First-principles data

Within GGA-PBEsol, CdInPSe (space group R3m) is found to have a hole mass (harmonic mean over directions) of 0.110 m_e, a shear modulus (Hill average) of 23.14 GPa, a Young's modulus (Hill average) of 61.49 GPa, an elastic constant C11 of 95.87 GPa and an elastic constant C12 of 42.76 GPa.

Within GGA-PBEsol, ordered Ga$_{0.8}$Al$_{0.2}$P$_{0.6}$As$_{0.4}$ (space group R3m) is found to have a transverse speed of sound in a polycrystal of 3.323 km/s and an elastic Debye temperature of 397.1 K.

Nb5VMo2 (space group C2) (-1.5% uniaxial strain along [100]) was studied in r2SCAN meta-GGA, where its volume equals 17 Å³ per atom.

Within GFN1-xTB (tight binding), Al4NP2As (space group R3m) is found to have a shear modulus (Hill average) of 29.73 GPa, a Young's modulus (Hill average) of 78.47 GPa, an elastic constant C11 of 117.0 GPa, an elastic constant C12 of 61.10 GPa, an elastic constant C13 of 40.29 GPa and an elastic constant C33 of 135.8 GPa.

Within r2SCAN meta-GGA, Mo2P3 (space group P-6m2) (+2.25% biaxial strain in the (0001) plane) is found to have a density of states within about 0.2 eV of the Fermi level of 0.187 states/eV per atom, an energy relative to the unstrained cell of 13.59 meV/atom and a mean in-plane stress, positive in tension of 5.942 GPa.

cubic CaSiO3 perovskite (space group Pm-3m) (-1% uniaxial strain along [001]) was studied in DFT-LDA, where its volume equals 9 Å³ per atom. Measurements on unstrained CaSiO3 (P-1) find a volume of 13.26 Å³/atom (diffraction).

D019 GaFe$_{3}$ (+0.8% uniaxial deformation along [0001]) was studied in r2SCAN+SOC, where its net moment equals 1.8 μB per atom.

Zn$_{2}$SrF$_{6}$ (space group P$\bar{3}$1m) was studied in PET-MAD-S 1.6 (machine-learned potential) (remark: without LO-TO splitting), where its top optical phonon equals 448 cm⁻¹.